DFT results

Formula & Space group & Case & Method & Remark & Result & experiment \\
\hline
CdCl2-type nickel(II) chloride & - & two-dimensional structure, thickness of 3 layers & rev-vdW-DF2 & - & maximum local spin moment 1.423 Bohr magnetons & - \\
ε-GaTe & P-6m2 & sheet, 3 layers & DFT-HSE06 & - & computed minimum vertical band gap 1.590 eV & GaTe (P63/mmc): smallest direct gap 1.45 eV (film, optical transmission) \\
(110) orthorhombic MnFeNi$_{2}$ surface & Pmmm, no. 47 & 4.0 Å slab & SevenNet-0 (machine-learned potential) & not the ground state & E$_{surf}$ 1.46 J m-2 & - \\
hexagonal boron nitride & P$\bar{6}$m2, no. 187 & two-dimensional structure, thickness of 5 layers & revPBE & - & E$_{vac}$ − E$_{VBM}$ 5.66 eV & - \\